ferroelectric LiTaO3 [R3c], -1.2% biaxial strain in the (0001) plane by PBEsol => average volume per atom 10.3 Å³ per atom; vs observed: unstrained LiTaO3 (R3c): volume 10.56 Å³/atom (diffraction)
ordered Sc0.5In0.5N [R-3m] by PET-OMat-S (machine-learned potential) => average volume per atom 12.3 Å³ per atom
SnCo3PtS2 [R-3m] by RPBE (remark: doubtful) => electronic density of states near the Fermi level (within about 0.2 eV) 0.797 states/eV per atom, spin polarization near E_F -22.05 %
GeZrO3 [Pm-3m] by PBEsol => formation energy per atom -2.11 eV atom⁻¹
ordered Hf0.5Zr0.5O2 [I4_1/a], +0.8% strain applied along the [001] axis by PBE => avg. transverse strain ε_T -0.078 %
Al3PSb2 [P3m1] by PBEsol => density ρ 3.776 g cm⁻³, nearest-neighbor distance averaged over all atoms 2.524 Å, lattice parameter a 4.179 Å, unit-cell edge length c 20.67 Å, mean distance d_avg of the 4 nearest atoms from the P site 2.469 Å
ZnCoO2 [P3m1], P3m1-type order, 33% pairs of dissimilar atoms by PBEsol => largest on-site spin moment 2.451 Bohr magnetons
BST 50/50 (BaSrTi2O6) [Amm2], -3% strain applied along the [001] axis by PBEsol => longest O–X distance (X = first-shell neighbor) 2.023 Å, avg. transverse strain ε_T 0.567 %
CaMgCr4O8 [Pmmn] by r²SCAN => largest on-site spin moment 2.840 Bohr magnetons
Sr2SbTaO6 [P4/mmm], at 8 gigapascals by r²SCAN (remark: doubtful) => electronic density of states near the Fermi level (within about 0.2 eV) 0.236 states/eV per atom
SnCoFeMn [F-43m] by PET-OMat-S (machine-learned potential) (remark: without LO-TO splitting) => ω_max(Γ) 248 1/cm
copper (Cu) [Cmcm] by PBE+D3(BJ) (remark: doubtful: it includes the strain energy of another functional's geometry) => structural energy difference relative to the P63/mmc form 162.3 meV per atom
Ti5Ge3 [P6_3/mcm], ε_biax = +1% in the (0001) plane by PBEsol => lattice parameter a 7.576 Å, unit-cell edge length c 5.131 Å, density ρ 5.955 g cm⁻³, nearest-neighbor distance averaged over all atoms 2.584 Å, shortest Ge nearest-neighbour distance 2.590 Å, longest Ge–X distance (X = first-shell neighbor) 3.063 Å; vs observed: unstrained Ti5Ge3 (Mn5Si3 type (D8_8), P63/mcm): a = 7.552, c = 5.234 Å (X-ray diffraction)
Y3Sc4InN8 [Pm] by PBE (remark: doubtful) => electron effective mass 0.27 m_e
Co5Pt3Si8 [Cm] by PBE => formation energy per atom -0.60 eV atom⁻¹
AlNi2Ge [Fm-3m] by PBE => formation energy per atom -0.38 eV atom⁻¹
MnO2 [P42nm], -1% biaxial strain in the (001) plane by PBE => hole effective mass m_h* harmonically averaged over directions 2.112 m_e, largest on-site spin moment 2.509 Bohr magnetons, total energy per atom referenced to zero strain 2.407 meV per atom, mean in-plane stress (negative in compression) -3.786 GPa; vs observed: unstrained MnO2 (rutile, P42/mnm): ordered moment 2.34 μB (for Mn, neutron scattering)
elemental iron (Fe) [Im-3m] by LDA => magnetic moment 1.98 μB/atom; vs observed: saturation moment per atom 2.2 μB (bcc)
ordered WS0.5Se1.5 [P-6m2], P-6m2-type order, 20% pairs of dissimilar atoms by PET-OMat-S+D3(BJ) (machine-learned potential) => formation energy per atom -0.65 eV atom⁻¹
GST-124 (GeSb2Te4), 2D sheet, uniaxial strain ε_yy = +1%, y in-plane and ⊥ shortest lattice vector by LDA (remark: doubtful) => EA 4.42 eV
SnSi11 [Cm], uniaxial strain ∥ [001]: -2.25%, transverse dimensions constant by PET-OMAD-S (machine-learned potential) => total energy per atom referenced to zero strain 5.160 meV per atom, σ_uniaxial (tensile > 0) -3.537 GPa
RuBiO3 [R3c], ε_biax = +1.6% in the (0001) plane by PBE => ε_⊥ (normal to the (0001) plane) -1.956 %
Ir3Ru4 [R-3m] by PET-OMat-S (machine-learned potential) => min. optical phonon freq. at Γ (imag. as negative) 63.99 1/cm
InCuAg2 [P3m1] by MACE-MPA-0 (machine-learned potential) (remark: without LO-TO splitting) => ω_max(Γ) 182 1/cm
Al2Ga3InN6 [P3m1] by PBE => average volume per atom 12.1 Å³ per atom
Sc3AlN4 [Cmmm] by GW (G₀W₀@PBE) => theoretical E_g^dir 1.075 eV
CdZnTi2O6 [R3], +1% biaxial strain in the (0001) plane, other dimensions held by PBEsol => electron effective mass 3.20 m_e
In2PN [R3m] by PBE => formation energy per atom 0.11 eV atom⁻¹
In6P5As [C222], -2.4% biaxial strain in the (001) plane, other dimensions held by HSE06@PBE => theoretical E_g^dir 1.123 eV
W3GeO8 [Pmmm] by PET-MAD-S 1.6 (machine-learned potential) => min. optical phonon freq. at Γ (imag. as negative) 60.48 1/cm
stannite Cu2ZnGeS4 [I-42m], on the lattice of Cu2ZnSnS4 by PBEsol => theoretical E_g^dir 0.151 eV; vs observed: unstrained Cu2ZnGeS4 (stannite, I-42m): band gap 2.25 eV (300 K, direct)
Ta3N5 [Cmcm], -3.6% biaxial strain in the (001) plane, other dimensions held by LDA => theoretical E_g^dir 1.358 eV